Q: What does HSE06 hybrid DFT give for Ca2YInSe4 (Cmmm)?
A: The calculated smallest valence-to-conduction band separation at the same k-point is 1.71 eV.

Task: estimate the r2SCAN meta-GGA result for Ga2SnTe3 (R3m).
Answer: calculated smallest valence-to-conduction band separation at the same k-point 1.03 eV

Task: estimate the HSE06 hybrid DFT result for FeMg2CaH8 (P-3m1).
Answer: calculated smallest valence-to-conduction band separation at the same k-point 4.19 eV

Task: estimate the DFT (PBEsol) result for KCuS (Pnma).
Answer: calculated smallest valence-to-conduction band separation at the same k-point 1.72 eV

Task: estimate the r2SCAN+U result for Na2VIO7 (P-1).
Answer: calculated smallest valence-to-conduction band separation at the same k-point 2.00 eV

Task: estimate the r2SCANh result for CsK2Na2Lu5O10 (R-3m).
Answer: calculated smallest valence-to-conduction band separation at the same k-point 4.17 eV, crystal density 7.26 g/cm³ and decomposition energy ΔEd (compound minus competing phases) 8 meV atom⁻¹

Q: What does HSE06 hybrid DFT give for ZrAc2SeS4 (Pmc2_1)?
A: The calculated smallest valence-to-conduction band separation at the same k-point is 0.96 eV.

Task: estimate the HSEsol result for chalcopyrite CuBSe2.
Answer: calculated smallest valence-to-conduction band separation at the same k-point 2.26 eV, crystal density 5.85 g/cm³ and decomposition energy ΔEd (compound minus competing phases) -36 meV atom⁻¹

Q: What does r2SCAN+rVV10 give for ThPbF6 (Cmme)?
A: The calculated smallest valence-to-conduction band separation at the same k-point is 5.91 eV.

Task: estimate the HSE06 hybrid DFT result for Hf2BaRaO6 (P6_3/mmc).
Answer: calculated smallest valence-to-conduction band separation at the same k-point 4.81 eV, crystal density 8.53 g/cm³ and decomposition energy ΔEd (compound minus competing phases) 124 meV atom⁻¹

Task: estimate the HSE06 hybrid DFT result for K2AgVCl6 (C2/m).
Answer: calculated smallest valence-to-conduction band separation at the same k-point 2.69 eV

Q: What does HSE06 hybrid DFT give for P2I6O2 (P1)?
A: The calculated smallest valence-to-conduction band separation at the same k-point is 1.98 eV.

Task: estimate the HSE06 hybrid DFT result for Al2Mg2SbSe5 (P-3m1).
Answer: calculated smallest valence-to-conduction band separation at the same k-point 1.03 eV

Task: estimate the HSE06 hybrid DFT result for CsHSO4 (P2_1).
Answer: calculated smallest valence-to-conduction band separation at the same k-point 7.65 eV

Task: estimate the HSE06 hybrid DFT result for LiSbS2 (C2/c).
Answer: calculated smallest valence-to-conduction band separation at the same k-point 2.66 eV

Task: estimate the HSE06 hybrid DFT result for Cs2RbAg3P2 (R-3m).
Answer: calculated smallest valence-to-conduction band separation at the same k-point 2.18 eV

Task: estimate the r2SCAN+U result for KCrF6 (R-3).
Answer: calculated smallest valence-to-conduction band separation at the same k-point 0.83 eV

Task: estimate the r2SCAN+rVV10 result for VNaF3 (Fddd).
Answer: calculated smallest valence-to-conduction band separation at the same k-point 2.15 eV

Q: What does HSE06 hybrid DFT give for SnCa3H2 (Cmcm)?
A: The calculated smallest valence-to-conduction band separation at the same k-point is 0.55 eV.

Q: What does r2SCAN meta-GGA give for alpha-ZnP2O6 (C2/c)?
A: The calculated smallest valence-to-conduction band separation at the same k-point is 5.77 eV.

Task: estimate the r2SCAN meta-GGA result for AlCuLa2O6 (R-3).
Answer: calculated smallest valence-to-conduction band separation at the same k-point 1.20 eV

Q: What does r2SCAN+rVV10 give for AuK2I4 (P4/mmm)?
A: The calculated smallest valence-to-conduction band separation at the same k-point is 0.38 eV.

Q: What does HSE06 hybrid DFT give for Sr5CaPb3 (P4/nmm)?
A: The calculated smallest valence-to-conduction band separation at the same k-point is 0.84 eV.

Task: estimate the HSE06 hybrid DFT result for MgKP (P4/nmm).
Answer: calculated smallest valence-to-conduction band separation at the same k-point 2.63 eV

Task: estimate the HSE06 hybrid DFT result for Nb2Tl5S4Br9 (Immm).
Answer: calculated smallest valence-to-conduction band separation at the same k-point 2.71 eV

Task: estimate the HSE06 hybrid DFT result for CuNiTe2O6 (P2_1/m).
Answer: calculated smallest valence-to-conduction band separation at the same k-point 2.71 eV and crystal density 6.54 g/cm³

When Na3PS4 (P-421c) is measured, the band gap is 4.05 eV (powder, UV-vis diffuse reflectance).
Q: What does HSE06 hybrid DFT give for Na3PS4 (I-42m)?
A: The calculated smallest valence-to-conduction band separation at the same k-point is 3.43 eV.

Task: estimate the r2SCAN meta-GGA result for ScLuS3 (Fddd) (without spin polarization).
Answer: calculated smallest valence-to-conduction band separation at the same k-point 1.53 eV

Q: What does HSE06 hybrid DFT give for PtBe2S3 (P-4m2)?
A: The calculated smallest valence-to-conduction band separation at the same k-point is 2.03 eV.

Q: What does HSE06 hybrid DFT give for TiNBr (Pca2_1)?
A: The calculated smallest valence-to-conduction band separation at the same k-point is 2.80 eV.

Q: What does r2SCAN meta-GGA give for NaCuNi2O6 (C2/m)?
A: The calculated smallest valence-to-conduction band separation at the same k-point is 0.99 eV.

Experimentally, LiB3O5 (Pna21) has an optical gap of 8.0 eV (single crystal, absorption edge at 155 nm) and a density of 2.474 g/cm³ (single crystal).
Q: What does HSE06 hybrid DFT give for LiB3O5 (Amm2)?
A: The calculated smallest valence-to-conduction band separation at the same k-point is 4.88 eV, the crystal density is 2.14 g/cm³ and the decomposition energy ΔEd (compound minus competing phases) is 172 meV atom⁻¹.